DFT results

Fe$_2$BiTiO$_6$ (R3)
functional: r²SCAN
magnetic moment: 0.00 μ_B/atom

Pd$_5$Co$_4$Fe$_3$ (Pmmm)
functional: LDA
magnetic moment: 1.46 μ_B/atom

SbVSe$_4$ (P$\bar{6}$m2)
functional: LDA
magnetic moment: 0.14 μ_B/atom

V$_3$MoO$_8$ (C2/m)
functional: r²SCAN
magnetic moment: 0.42 μ_B/atom

IrNdGe$_3$ (I4mm)
functional: GGA-PBEsol
magnetic moment: 0.66 μ_B/atom

PtMnHf (P$\bar{6}$2c)
functional: GGA-PBE
magnetic moment: 0.00 μ_B/atom

CuCsI$_3$ (P6$_3$/mmc), lattice parameters set to CsMnI$_3$ values
functional: GGA-PBE
magnetic moment: 0.00 μ_B/atom

FePd (Pm$\bar{3}$m)
functional: GGA-PBEsol
remark: not the ground state
magnetic moment: 1.69 μ_B/atom
expt.: FePd (alloy, Fm-3m): saturation moment per atom = 1.685 μB (magnetic induction)

VAuBa$_2$O$_6$ (I4/mmm)
functional: PBE+U
magnetic moment: 0.00 μ_B/atom

Pt$_2$CoNi (Cmmm), (010) plane strained biaxially by +2%, remaining dimensions unchanged
functional: GGA-PBEsol
magnetic moment: 0.86 μ_B/atom

H$_{12}$CuSnN$_2$O$_6$ (P$\bar{1}$), +3% isotropic strain within the (100) plane
functional: MS2
magnetic moment: 0.05 μ_B/atom

CsCeO2 (P4/mmm)
functional: LDA
magnetic moment: 0.06 μ_B/atom